First-principles data

Crystal & Symmetry & Case & Method & Remark & Result & measured \\
\hline
Al$_{3}$P$_{2}$As & P3m1, trigonal & +1.5% uniaxial strain along [0001] & MS2 & - & calculated E$_{g}$ 1.7 eV & - \\
GeCSi$_{2}$O$_{8}$ & P3, trigonal & - & DFT (PBEsol) & doubtful: it includes the strain energy of another functional's geometry & E$_{form}$ -2.0 eV/atom & - \\
LaFeO3 & P3m1 & - & PW91+U & - & net spin moment 1.0 μB per atom & LaFeO3 (orthorhombic perovskite, Pnma): saturation moment per atom 0.0088 μB (single crystal, in a saturating field, weak ferromagnetic moment of canted antiferromagnet, bulk) \\
Zr$_{2}$VNb$_{2}$N$_{5}$ & R3m, rhombohedral & - & PET-OMAD-S (machine-learned potential) & - & lowest Γ-point phonon frequency excluding acoustic modes (imaginary reported as negative) 104.3 cm⁻¹ & - \\
rutile FeF$_{2}$ & P4$_{2}$/mnm, tetragonal & +1% uniaxial strain along [001] & DFT (PBEsol) & - & net spin moment 0.0 μB per atom & FeF2 (amorphous): saturation moment per atom 1.3 μB (film, approximate; saturated at high field, below 21 K, magnetization) \\
CuTe & F$\bar{4}$3m, cubic & - & r2SCAN meta-GGA & - & E$_{form}$ -0.1 eV/atom & CuTe (Pmmn): formation enthalpy -23.5 kJ/mol (give or take 0.016, at 298 K, from the electromotive force of cells) \\
PdReTe$_{4}$ & P$\bar{3}$m1, trigonal & - & rev-vdW-DF2 & - & atomic volume 25 A^3/atom & - \\
GeSb2Te4 & I-4m2 & at 1.5 GPa & MACE-MPA-0 (machine-learned potential) & - & atomic volume 31 A^3/atom & - \\
ZrTaWC3 & P-3m1 & P-3m1 order with 33% unlike pairs & DFT-LDA & doubtful: it includes the strain energy of another functional's geometry & E$_{form}$ -0.5 eV/atom & - \\
CdSnO$_{3}$ & C2/m, monoclinic & - & SevenNet-l3i5 (machine-learned potential) & - & atomic volume 15 A^3/atom & - \\
fluorite-type GeO$_{2}$ & - & at 6 GPa & DFT-LDA & - & DOS within ~0.2 eV of E$_{F}$ 0.010 states/eV per atom & - \\
ordered Zr$_{0.5}$Ti$_{0.5}$O$_{2}$ & I$\bar{4}$m2, tetragonal & - & GW (G0W0 from PBE) & - & calculated E$_{g}$ 3.8 eV & Zr0.5Ti0.5O2 (alloy, Pbcn): band gap 3.65 eV (diffuse reflectance at room temperature) \\
CuSbTe$_{2}$ & R3m, rhombohedral & - & DFT (PBE) & - & atomic volume 33 A^3/atom & - \\
YScGa$_{2}$O$_{6}$ & R3, rhombohedral & - & MACE-MPA-0 (machine-learned potential) & - & atomic volume 12 A^3/atom & - \\
GdEuB$_{12}$ & Fm$\bar{3}$m, cubic & - & PBE+U & - & atomic volume 10 A^3/atom & - \\
MoSSe & P3m1, trigonal & +0.75% biaxial strain in the (0001) plane & GFN1-xTB (tight binding) & doubtful: it relaxed to a cell whose proportions differ from the given one's by over 8% & electron band mass 0.79 m_0 & - \\
rutile MoO$_{2}$ & - & at 5 GPa, started as rutile & DFT (PBE) & - & net spin moment 0.7 μB per atom & - \\
TiWCN & R3m, rhombohedral & - & r2SCAN meta-GGA & - & DOS within ~0.2 eV of E$_{F}$ 0.313 states/eV per atom; ⟨v$_{F}$⟩ 6.494 10⁵ m/s & - \\
ordered WSe$_{1.5}$Te$_{0.5}$ & P3m1, trigonal & +1% biaxial strain in the (0001) plane & rev-vdW-DF2 & doubtful & electron band mass 0.49 m_0 & - \\
HfGeSi$_{2}$O$_{8}$ & P3m1, trigonal & at 3 GPa & DFT (PBE) & - & directionally averaged hole effective mass (harmonic mean) 1.753 m_0 & - \\
HfNF & F$\bar{4}$3m, cubic & - & DFT (PBEsol) & - & a 5.126 Å; crystallographic density D$_{x}$ 10.43 g/cc; mean distance to the closest neighbouring atom 2.220 Å; min. Hf–1NN distance 2.220 Å; maximum distance from Hf to its first-shell neighbors 2.220 Å & - \\
KLaHfTiO$_{6}$ & F$\bar{4}$3m, cubic & at 12 GPa & DFT (PBE) & - & calculated min. direct gap 2.425 eV & - \\
Ti2PtNiSi2 & P21/m & +2.25% shear strain between [100] and [010] & DFT (PBEsol) & - & mean distance to the closest neighbouring atom 2.393 Å; min. Pt–1NN distance 2.420 Å; maximum distance from Pt to its first-shell neighbors 2.944 Å & - \\
ordered CdS$_{0.5}$Se$_{0.5}$ & - & 2D sheet & PET-OMat-S (machine-learned potential) & without LO-TO splitting & highest-frequency Γ mode without LO–TO splitting 221 cm⁻¹ & - \\
LaYN$_{2}$ & P4/mmm, tetragonal & - & DFT (PBEsol) & - & atomic volume 16 A^3/atom & - \\
Hf$_{2}$ZrV & Imm2, orthorhombic & - & PET-OMat-S (machine-learned potential) & without LO-TO splitting & highest-frequency Γ mode without LO–TO splitting 198 cm⁻¹ & - \\
L12 ScIr3 & Pm-3m & on the lattice of ScPt3 & DFT (PBEsol) & - & DOS within ~0.2 eV of E$_{F}$ 1.063 states/eV per atom; ⟨v$_{F}$⟩ 3.892 10⁵ m/s & - \\
Ga$_{4}$NP$_{3}$ & R3m, rhombohedral & - & r2SCAN meta-GGA & - & atomic volume 18 A^3/atom & - \\
B$_{2}$AsSb & P$\bar{4}$m2, tetragonal & +1% biaxial strain in the (001) plane & DFT (PBE) & - & atomic volume 16 A^3/atom & - \\
YSc$_{5}$In$_{2}$N$_{8}$ & R3m, rhombohedral & - & r2SCAN meta-GGA & - & a 3.258 Å; c 63.12 Å; crystallographic density D$_{x}$ 5.627 g/cc; mean distance to the closest neighbouring atom 2.279 Å; min. Y–1NN distance 2.350 Å; maximum distance from Y to its first-shell neighbors 2.374 Å & - \\
CuBr2 & - & sheet & DFT (PBE) & - & work function Φ 6.0 eV & - \\
orthorhombic NiGe & - & +0.8% biaxial strain in the (001) plane & DFT (PBEsol) & - & calculated E$_{g}$ 0.0 eV & - \\